Computed values

| formula | symmetry | case | functional | calculated band gap [eV] | measured |
|---|---|---|---|---|---|
| LiMgIn₂ | #25 | - | r²SCAN | 0.00 | - |
| Pb6B10O21 | P-1 | - | G0W0 with spin-orbit coupling | 5.10 | - |
| LiAlGeSe₄ | #82 | - | HSE | 1.96 | - |
| CsLi₂BaCl₅ | #123 | - | HSE | 6.35 | - |
| KMn₂PSe | #107 | - | HSE | 1.74 | - |
| sulvanite Cu3NbSe4 | P-43m | - | HSE | 2.20 | band gap 2.17 eV (powder, diffuse reflectance edge) |
| KSbSe₂ | #15 | - | DD-r2SCANH with spin-orbit coupling | 2.07 | - |
| Ca₃In₂As₄ | #58 | - | r2SCAN+rVV10 | 0.66 | - |
| TaNb₃ | #225 | - | r²SCAN | 0.00 | - |
| α-Ga4GeO8 | C2/m | - | r²SCAN | 3.06 | - |
| KBaP | F-43m | start: r²SCAN | GW (G₀W₀@r2SCAN) | 1.98 | - |
| TlBiGe₂Se₆ | #1 | - | HSE | 2.01 | - |
| InBO₃ | #58 | - | G0W0 with spin-orbit coupling | 5.47 | InBO3 (R-3c): band gap 5.4 eV (powder) |
| Pb2O(SeO3) | C2/m | - | HSE | 3.66 | - |
| Cs2SrMgBr6 | P-3m1 | - | HSE | 5.25 | - |
| LiVN₂ | #122 | - | evGW0 | 2.43 | - |